Calculated properties

We ran GGA-PBE on rock salt nickel monohydride and found that its cell length a is 3.723 Å, its crystal density is 7.686 g/cc and its average distance from each atom to its closest neighbor is 1.861 Å. As measured, it has a = 3.732 Å (powder, 100 K, X-ray diffraction).